Computed values

* C$_3$TaTiV (C2): HISS calculated band gap 0.00 eV
* L10 FePt, +3% uniaxial strain along [100], other dimensions held: r²SCAN-L magnetic moment 1.70 μB/atom [observed: unstrained FePt (P4/mmm): net moment = 1.7 μB/atom]
* AlCoIrTa (R3m), -1% biaxial strain in the (110) plane: PBEsol+DMFT largest lasting moment of a d shell in the paramagnet 1.605 μB, largest instantaneous moment of a d shell 1.889 μB
* ordered Sn$_{0.25}$Si$_{0.75}$ (C2/m): DFT-HSE06 volume 23.3 Å³/atom
* wurtzite-stannite Cu$_2$MgSe$_4$Si, +1.2% uniaxial strain along [010]: r²SCAN+D3(BJ)-ATM volume 21.8 Å³/atom [observed: unstrained Cu2MgSe4Si (Pmn21): volume = 21.98 Å³/atom (293 K, diffraction)]
* AuPtSi$_2$Sr (I-4m2): HSE12s+SOC volume 19.0 Å³/atom
* GaAl3P3Sb (Amm2): DFT-HSE06 highest zone-centre vibration of the computed cell 436.5 cm⁻¹
* HInS (P-1): HSE06+D3(BJ) calculated band gap 2.58 eV
* MnBeZn2O4 (I-42m): PBE0 lowest optical phonon at the zone centre (negative if imaginary) 155.9 cm⁻¹
* CoNiPd$_2$ (P4/mmm): HISS (remark: doubtful: it relaxed to a cell whose proportions differ from the given one's by over 8%; without LO-TO splitting) highest zone-center phonon 239 cm-1
* BiO$_4$Y (C2/c): DFT-PBEsol formation energy -2.09 eV/atom
* Hg$_2$SSe$_3$Te$_2$ (Cm), +1.5% biaxial strain in the (001) plane: r²SCAN+D3(BJ) (remark: without LO-TO splitting) highest zone-center phonon 306 cm-1
* Cl$_6$Cu$_2$GePb (R-3): MACE-MPA-0 (machine-learned potential) volume 27.3 Å³/atom
* TiTaNb4N6 (P-6m2): PET-MAD-S 1.6 (machine-learned potential) shear modulus (Hill average) 186.3 GPa, Young's modulus (Hill average) 446.0 GPa, elastic constant C11 500.2 GPa, elastic constant C12 161.5 GPa, elastic constant C13 73.27 GPa, elastic constant C33 593.2 GPa
* C$_2$HgO$_6$Sr (R-3): DFT-PBEsol formation energy -1.67 eV/atom
* CGe$_2$SiSn$_4$ (Amm2), -1.6% uniaxial strain along [100]: PET-MAD-S 1.6 (machine-learned potential) lowest optical phonon at the zone centre (negative if imaginary) 45.23 cm⁻¹
* RbBrF2 (P63/mmc), -2% biaxial strain in the (0001) plane: DFT (LDA) volume 24.2 Å³/atom
* AuLa$_2$ (Pnnm), on the lattice of La2Ir: DFT-PBEsol density of states within about 0.4 eV of the Fermi level 1.536 states/eV per atom, Drude plasma energy (mean over directions) 2.719 eV, resistivity times mean free path, ρλ (mean over directions) 18.54 10⁻¹⁶ Ω m²
* BaZn (P4/mmm): MS2 formation energy -0.08 eV/atom
* CInNb$_2$ MAX phase: MS-PBEl volume 15.7 Å³/atom
* PbSe$_3$Ti (P4mm): DFT (LDA) (remark: doubtful: it relaxed to a cell whose proportions differ from the given one's by over 8%) calculated band gap 0.00 eV
* F$_5$Rb$_4$Tl (I4): r²SCAN+D4 calculated band gap 5.01 eV
* CuInPd (P21/m): DFT-PBEsol formation energy -0.30 eV/atom
* CaCl$_6$Mn (C2): r²SCAN+rVV10 largest spin moment on one atom 2.993 μB